[r2SCAN] Ca₂Rh₂In intermetallic [C2/c]: volume = 22.2 Å³ per atom
[HSE06] Sr2Bi3O6 [Imm2]: volume = 18.7 Å³ per atom
[HSE06] copper titanium oxide Cu₄Ti₃O₈ [R3̄m]: volume = 11.8 Å³ per atom
[r2SCAN] rubidium selenide Rb₂Se [Pnma]: volume = 39.0 Å³ per atom; vs experimental value: Rb2Se (Fm-3m): volume = 42.97 Å³/atom (diffraction)
[r2SCAN+rVV10] half-Heusler TiNiGe [F4̄3m]: volume = 14.7 Å³ per atom
[r2SCAN] WRh₂Zn intermetallic [Fm3̄m]: volume = 14.3 Å³ per atom
[HSE06] CuGaSnSeS₃ [C2/m]: volume = 20.1 Å³ per atom
[r2SCAN+rVV10] Te17Se12 [P1]: volume = 34.8 Å³ per atom
[r2SCAN] Ag5Nb8O24 [P222]: volume = 12.6 Å³ per atom
[r2SCAN] TiSi₂N₄ [P2₁/m]: volume = 11.5 Å³ per atom
[r2SCAN+rVV10] K₃TlNbO₃F₃ [Aem2]: volume = 17.0 Å³ per atom
[r2SCAN+D4] Al₂GeSe₄ [P3̄m1]: volume = 24.7 Å³ per atom